Computed values

HSEsol run on CsAg3S2 (P-3m1, No. 164) finished: calculated lowest direct bandgap = 3.15 eV, ρ = 4.64 g/cc
HSEsol run on Tl2TeCl6 (Fm-3m) finished: calculated lowest direct bandgap = 3.39 eV, ρ = 4.93 g/cc, E_hull (compound itself excluded from the hull) = 7 meV per atom
DFT-PBE run on SiO2 (P61) finished: calculated lowest direct bandgap = 5.84 eV; vs observed: SiO2 (P42/mnm): optical gap = 8.75 eV (single crystal, 290 K, optical absorption threshold)
DFT-HSE06 run on AcCl3 (actinium chloride) (P63/m, No. 176) finished: calculated lowest direct bandgap = 6.38 eV
DFT-HSE06 run on RbCu2VS4 (Ama2, No. 40) finished: calculated lowest direct bandgap = 2.23 eV; vs observed: band gap = 1.45 eV (optical measurement)
DFT-HSE06 run on NO2Br (Pmmn, No. 59) finished: calculated lowest direct bandgap = 3.73 eV
DFT-r2SCAN run on NiPI7 (P63, No. 173) finished: calculated lowest direct bandgap = 1.27 eV
DFT-r2SCAN run on K3NiSiO5 (Pc, No. 7) finished: calculated lowest direct bandgap = 0.86 eV
r2SCAN+U run on CrSbO3 (Pnma) finished: calculated lowest direct bandgap = 1.78 eV
DFT-HSE06 run on K2ThCl6 (P-3, No. 147) finished: calculated lowest direct bandgap = 6.26 eV
DFT-HSE06 run on NaLiS (P213, No. 198) finished: calculated lowest direct bandgap = 3.92 eV
DFT-HSE06 run on KCd2Zn2Sb3 (P63/mmc, No. 194) finished: calculated lowest direct bandgap = 0.73 eV
DFT-HSE06 run on LuYF6 (P-6m2, No. 187) finished: calculated lowest direct bandgap = 9.97 eV
DFT-HSE06 run on CaBe3F8 (C2, No. 5) finished: calculated lowest direct bandgap = 9.63 eV, ρ = 2.05 g/cc, E_hull (compound itself excluded from the hull) = 58 meV per atom
DFT-r2SCAN run on KBiO2 (C2/c) finished: calculated lowest direct bandgap = 2.15 eV
DFT-HSE06 run on elpasolite dipotassium sodium hexafluoroaluminate finished: calculated lowest direct bandgap = 9.65 eV
DFT-HSE06 run on Li2SiN2 (P42/nmc, No. 137) finished: calculated lowest direct bandgap = 4.51 eV
DFT-HSE06 run on RbPdSb (Cmcm, No. 63) finished: calculated lowest direct bandgap = 0.58 eV
DFT-HSE06 run on CeTi2O6 (C2/c) finished: calculated lowest direct bandgap = 3.22 eV; vs observed: CeTi2O6 (C2/m): band gap = 2.7 eV
DFT-HSE06 run on PbSn4Te5 (I4/mmm, No. 139) finished: calculated lowest direct bandgap = 0.35 eV
HSEsol run on PbBr2 (lead(II) bromide) (P-62m, No. 189) finished: calculated lowest direct bandgap = 3.23 eV, ρ = 7.15 g/cc; vs observed: PbBr2 (Pnma): band gap = 4.23 eV (from exciton spectrum), density = 6.66 g/cm³ (given as specific gravity)
DFT-r2SCAN run on Rb2K4O3 (C2/m) finished: calculated lowest direct bandgap = 2.21 eV
DFT-HSE06 run on Ag2ZnTe2 (P42/nmc, No. 137) finished: calculated lowest direct bandgap = 0.31 eV
DFT-HSE06 run on Ba3OsON4 (P63mc, No. 186) finished: calculated lowest direct bandgap = 3.45 eV
DFT-HSE06 run on SbTeI (antimony telluroiodide) (C2/m, No. 12) finished: calculated lowest direct bandgap = 1.54 eV
DFT-HSE06 run on Ca2CdS3 (Immm, No. 71) finished: calculated lowest direct bandgap = 3.45 eV
DFT-r2SCAN run on LuMg2TaO6 (R3, No. 146) finished: calculated lowest direct bandgap = 5.01 eV
DFT-HSE06 run on zircon-type lutetium phosphate finished: calculated lowest direct bandgap = 8.03 eV; vs observed: optical gap = 8.6 eV (host exciton creation energy)
r2SCAN+U run on Sr2Co2O5 (Pmmm, No. 47) finished: calculated lowest direct bandgap = 1.45 eV
DFT-HSE06 run on SnBr3 (R-3, No. 148) finished: calculated lowest direct bandgap = 2.03 eV
DFT-r2SCAN run on FePO4 (C222) finished: calculated lowest direct bandgap = 2.45 eV
DFT-HSE06 run on BaCaSi (Pnma, No. 62) finished: calculated lowest direct bandgap = 0.67 eV